C5H9NO4 (Ibam): theory against experiment

Volume: calculated: r2SCAN+rVV10 8.76 Å³/atom | measured: 9.44 Å³/atom (295 K, diffraction)